First-principles data

Q: What does HSE06+D3(BJ) give for Na₂Ga₂S₃Se in No. 156 (external pressure of 3 GPa)?
A: The calculated E_gap is 0.0 eV.

Task: estimate the GGA-PBEsol result for LiTiRhPb in No. 216 (external pressure of 5 GPa).
Answer: ε(0) 34

Q: What does GGA-PBEsol give for Mg2SnPbS2Se2 in Cm (+1% uniaxial strain along [001]) (remark: doubtful)?
A: The ε(0) is 49.

Q: What does GGA-PBEsol give for NiSn in No. 194?
A: The cell volume per atom is 17 Å^3/atom.
Measurements on it find a volume of 18.18 Å³/atom (diffraction).